In$_2$GaSb$_3$ (#21)
functional: MACE-MPA-0 (machine-learned potential)
bulk modulus K: 44 GPa

Ga2O3 (R3m)
functional: SevenNet-0 (machine-learned potential)
remark: without LO-TO splitting
top zone-centre optical mode: 640 1/cm
observed: Ga2O3 (β, C2/m): highest zone-centre phonon 763 cm⁻¹ (298 K, Ag(10), highest Raman-active mode)

VNbO$_4$ (#115), pressure: 6 GPa
functional: GGA-PBEsol
average volume per atom: 10 Å³ per atom

Ni$_4$GeSi$_3$ (#146), +2.4% (0001) biaxial strain, out-of-plane dimension fixed
functional: LDA
electronic DOS in a window of about ±0.2 eV centered on the Fermi energy: 0.385 states/eV per atom

WMo$_3$S$_8$ (#187), +2% (0001) biaxial strain, out-of-plane dimension fixed
functional: HSE06@PBE
calculated bandgap energy: 1.2 eV

Hf9Mo4Co (P63/mmc)
functional: GGA-PBE
net magnetization: 0.0 μB per atom

AlGeSiO$_6$ (#3), under biaxial strain of -0.8% in the (001) plane
functional: LDA
electronic DOS in a window of about ±0.2 eV centered on the Fermi energy: 0.763 states/eV per atom
total energy per atom referenced to zero strain: 0.681 meV/atom
half-trace of the in-plane stress tensor (compression negative): -0.783 GPa

cubic perovskite BaSnO$_3$, -1% uniaxial deformation along [001]
functional: GLLB-SC
remark: doubtful
orientationally averaged effective hole mass (harmonic average): 1.389 mₑ

MgS (P63mc)
functional: GGA-PBE
average volume per atom: 23 Å³ per atom
observed: MgS (Fm-3m): volume 17.61 Å³/atom (diffraction)

Ta$_2$O$_5$ (#65), initialized in the P2/m phase
functional: HSEsol
calculated smallest direct gap: 4.064 eV
observed: Ta2O5 (Amm2): band gap 4.0 eV (powder, diffuse reflectance)

ferroelectric orthorhombic HfO$_2$, under biaxial strain of -2% in the (001) plane
functional: SevenNet-0 (machine-learned potential)
average volume per atom: 11 Å³ per atom
observed: unstrained HfO2 (P21/c): volume 11.53 Å³/atom (diffraction)

Sn$_2$GePb (#115)
functional: PET-MAD-S 1.6 (machine-learned potential)
G$_H$: 18.32 GPa
Hill-averaged Young's modulus: 48.14 GPa
elastic modulus C$_{11}$: 71.22 GPa
elastic modulus C$_{12}$: 24.39 GPa
elastic modulus C$_{13}$: 34.66 GPa
elastic modulus C$_{33}$: 58.71 GPa

BiSbO$_4$ (#14)
functional: HSE06@PBE
calculated smallest direct gap: 2.644 eV

Zn$_3$P$_2$ (#224), pressure: 1.5 GPa
functional: PBE+D3(BJ)
remark: doubtful
electronic DOS in a window of about ±0.2 eV centered on the Fermi energy: 0.121 states/eV per atom

MgGeN$_2$ (#156)
functional: GGA-PBEsol
remark: doubtful: the gap is so narrow that the bands may be inverted
orientationally averaged effective hole mass (harmonic average): 0.387 mₑ

Ga$_2$InN$_3$ (#164)
functional: LDA
remark: doubtful: the gap is so narrow that the bands may be inverted
m$_e$*: 0.22 mₑ

Ge (I4/mmm), started as I4/mmm
functional: GGA-PBEsol
density: 6.572 g cm⁻³
mean distance to the closest neighbouring atom: 2.902 Å
lattice parameter a: 3.556 Å
lattice constant c: 2.902 Å
minimum Ge–neighbor distance d$_{min}$: 2.902 Å
observed: Ge (diamond, Fd-3m): density 5.327 g/cm³ (298 K)

Fe$_2$InP (#4), under biaxial strain of -2.4% in the (100) plane
functional: GGA-PBEsol
lattice parameter a: 4.661 Å
b-axis lattice constant: 4.589 Å
lattice constant c: 4.970 Å
density: 8.074 g cm⁻³
mean distance to the closest neighbouring atom: 2.271 Å
minimum first-shell coordination distance d$_{min}$ of Fe: 2.157 Å

anti-K2NiF4-type Ca$_4$Sb$_2$O
functional: LDA
average volume per atom: 24 Å³ per atom
observed: volume 25.53 Å³/atom (diffraction)

Y$_2$GeSiO$_7$ (#8), uniaxial strain ∥ [001]: +2%, transverse dimensions constant
functional: GGA-PBEsol
remark: doubtful
orientationally averaged effective hole mass (harmonic average): 3.284 mₑ

InBNP (R3m)
functional: PET-OMat-S (machine-learned potential)
elastic modulus C$_{44}$: 44.04 GPa

In$_5$Bi$_3$ (#140)
functional: LDA
lattice parameter a: 8.227 Å
lattice constant c: 12.77 Å
density: 9.232 g cm⁻³
mean distance to the closest neighbouring atom: 3.159 Å
minimum first-shell coordination distance d$_{min}$ of Bi: 3.123 Å
maximum distance from Bi to its first-shell neighbors: 3.544 Å
observed: a = 8.544, c = 12.68 Å (X-ray powder diffraction)

HfNbCr2Mo4 (P4/mmm), -1% uniaxial strain along [001]
functional: r²SCAN
remark: doubtful: the average over energy may be far from the value at the Fermi level itself, and can even change the other way
electronic DOS in a window of about ±0.2 eV centered on the Fermi energy: 0.670 states/eV per atom

Hf3Nb3CN5 (P4mm)
functional: PET-OMat-S (machine-learned potential)
average volume per atom: 12 Å³ per atom

MoS$_2$, freestanding sheet
functional: GGA-PBE
CBM depth below vacuum: 4.3 eV

IrNiGe$_2$ (#26)
functional: RPBE
remark: doubtful: it includes the strain energy of another functional's geometry
enthalpy of formation: -0.1 eV atom⁻¹

beta-Si$_3$N$_4$ (#176), initialized in the P63/m phase
functional: GGA-PBEsol
bulk modulus K: 243 GPa
observed: bulk modulus 234 GPa (β, ceramic, hot-pressed, textured)

open-framework Si (Si24) (Cmcm)
functional: PET-OMAD-S (machine-learned potential)
Debye temperature from elastic constants: 532.6 K
observed: Si (diamond, Fd-3m): Debye temperature 640 K (300 K)

W$_2$MoSi$_6$ (#21), under biaxial strain of +1.6% in the (001) plane
functional: GGA-PBE
calculated bandgap energy: 0.0 eV

1H-CaAlSi
functional: PBE+rVV10L
average volume per atom: 22 Å³ per atom

PbCl2-type SnCl$_2$, under biaxial strain of +4.5% in the (100) plane
functional: rev-vdW-DF2
lattice parameter a: 7.431 Å
b-axis lattice constant: 4.580 Å
lattice constant c: 9.601 Å
density: 3.854 g cm⁻³
mean distance to the closest neighbouring atom: 2.733 Å
minimum first-shell coordination distance d$_{min}$ of Sn: 2.680 Å
observed: SnCl2 (Pnma): a = 7.793, b = 4.43, c = 9.207 Å (diffraction, on the paper's own axes); unstrained SnCl2 (Pnma): density 3.95 g/cm³ (given as specific gravity)

HgZnS$_2$ (#156)
functional: PBEsol+U
average volume per atom: 22 Å³ per atom